Simulation summary

Calculations on hexagonal InCl in P6$_{3}$mc with r2SCAN yield a heat of formation of -0.86 eV atom⁻¹. When InCl (P213) is measured, the formation enthalpy is -186.2 kJ/mol (298.15 K).
Calculations on rhombohedral MgTiO$_{2}$ in R3m with r2SCAN yield a calculated minimum direct energy gap of 1.65 eV.
Calculations on monoclinic Sr$_{2}$BiSbO$_{6}$ in P2$_{1}$/c with HSE06 yield a net magnetic moment μ of 0.00 μB/atom.
Calculations on hexagonal Ba$_{3}$N in P6$_{3}$/mcm with HSE06 yield a calculated band gap E$_{g}$ of 0.00 eV. In the lab, it shows a band gap of 0 eV (metallic, no gap).
With r2SCAN+rVV10, we obtain for hexagonal NaBeN in P$\bar{6}$m2 a heat of formation of -0.69 eV atom⁻¹.
Calculations on Ac2ZnO4 in I4/mmm with HSE06 yield a heat of formation of -2.79 eV atom⁻¹.
Calculations on orthorhombic KCd$_{2}$ in Imma with PBEsol yield a clean-limit coherence length of 2234 nm, a product λ⟨ω²⟩ of EPC constant and mean square phonon frequency of 31 meV², a clean-limit London penetration depth of 55 nm and a logarithmically averaged phonon energy ħω_log of 6.6 meV.
With r2SCAN+D4, we obtain for WS4 in Cm a closest approach in energy of the top valence band to the next lower band around the VBM of 0.31 eV, a lowest hole effective mass in any crystal direction of 0.94 mₑ, a largest principal effective mass of holes of 4.34 mₑ, an energy separation between the highest and second-highest valence bands at the VBM k-point of 0.34 eV and an average in-plane m$_{e}$* of 0.33 mₑ.
Calculations on hexagonal Zr$_{3}$FeAl$_{3}$Ge$_{2}$ in P$\bar{6}$2m with r2SCAN yield a net magnetic moment μ of 0.00 μB/atom.
With r2SCAN, we obtain for orthorhombic CaAl$_{2}$ in Imma a net magnetic moment μ of 0.00 μB/atom.
With r2SCAN+rVV10, we obtain for tetragonal KAg$_{2}$VS$_{4}$ in I$\bar{4}$2m a D$_{calc}$ of 3.95 g/cm³, a formation energy ΔE$_{cp}$ relative to the most competing phases of 19 meV/atom and a crystal binding energy relative to isolated atoms of 3.83 eV atom⁻¹.
Calculations on hexagonal ordered Ba$_{0.25}$Sr$_{0.25}$Ca$_{0.5}$Te in P6$_{3}$/mmc with r2SCAN+rVV10 yield a D$_{calc}$ of 4.74 g/cm³, a formation energy ΔE$_{cp}$ relative to the most competing phases of 30 meV/atom and a crystal binding energy relative to isolated atoms of 4.30 eV atom⁻¹.
With r2SCAN, we obtain for SrCaIBr3 in P21 a high-frequency dielectric constant of 3.49.
Calculations on ordered PdI0.5Cl1.5 in P1 with HSE06 yield a calculated minimum direct energy gap of 1.70 eV.
Calculations on hexagonal KYPd$_{2}$P$_{2}$ in P6$_{3}$/mmc with PBEsol with the coupling to phonons yield an electronic heat capacity coefficient γ$_{el}$ of 13.28 mJ/(mol K²).
Calculations on monoclinic Hg$_{3}$Cl$_{2}$ in C2/m with HSE06 yield a calculated band gap E$_{g}$ of 2.00 eV.